Crystal; Space group; Case; experimental value; Method; Remark; Result
CsRbSb2STe3; P1; -; -; PET-MAD-S 1.6 (machine-learned potential); -; ΔHf -0.70 eV atom⁻¹
BaAuO2; C2/m; -; -; PET-OMAD-S (machine-learned potential); without LO-TO splitting; maximum zone-center phonon frequency (no LO-TO splitting) 574 cm-1
Cd2Zn4Se4STe; P1; -; -; DFT-PBEsol; -; volume 24.5 Å³ per atom
BaMg2P2; Fddd; -; -; DFT-r2SCAN; -; ΔHf -1.07 eV atom⁻¹
CdZn3Te4; P-4m2; biaxially strained by +0.8% in the (001) plane; -; DFT-r2SCAN; -; strain perpendicular to the (001) plane -0.913 %
Cd3Se2Te; Pmm2; -; -; evGW@r2SCAN; -; calculated electronic band gap 1.43 eV
In4BiSb3; I4mm; at 0.5 GPa; -; DFT-HSE06; -; density of states within about 0.2 eV of the Fermi energy 0.216 states/eV per atom
Sc3Ir2Ag; Cmmm; -; -; DFT-PBEsol; -; "density of states within about 0.2 eV of the Fermi energy 0.521 states/eV per atom; GH 54.35 GPa; VRH Young's modulus 145.1 GPa; intraband plasma frequency ωp (isotropic average) 4.949 eV; (ρλ)_avg over directions 11.59 10⁻¹⁶ Ω m²; Poisson's ratio νH in the Hill approximation 0.335"
TiMo2SiC4; P3m1; -; -; DFT-HSE06; -; ΔHf 0.11 eV atom⁻¹
NbZrGe2As2; P4mm; keeping the HfZrGe2As2 lattice; -; DFT-r2SCAN; -; density of states within about 0.2 eV of the Fermi energy 0.262 states/eV per atom
WTa2V3C3; P3m1; -; -; DFT-r2SCAN; -; "ρab (phonon-limited, 300 K) 28.23 micro-ohm cm; c-axis electron-phonon resistivity at 300 K 20.69 micro-ohm cm; dimensionless electron–phonon coupling λel-ph 0.351; electronic mean free path at T = 300 K 7.906 nm"
Al4GeHfO10; Amm2; -; -; DFT-r2SCAN; without LO-TO splitting; maximum zone-center phonon frequency (no LO-TO splitting) 894 cm-1
dicalcium stannate (Ca2SnO4); Pnma; -; Ca2SnO4 (Pbam): volume = 13.02 Å³/atom (diffraction); MACE-MPA-0+D3(BJ) (machine-learned potential); -; volume 15.6 Å³ per atom
Ti2SSe3; Pm; -; -; rev-vdW-DF2; doubtful: it includes the strain energy of another functional's geometry; ΔHf -1.22 eV atom⁻¹
LiCaN; P4_2/mmc; -; -; DFT-PBEsol; -; calculated electronic band gap 1.18 eV
RhCu8; I4/mmm; -; -; MACE-MPA-0 (machine-learned potential); -; ΔHf 0.00 eV atom⁻¹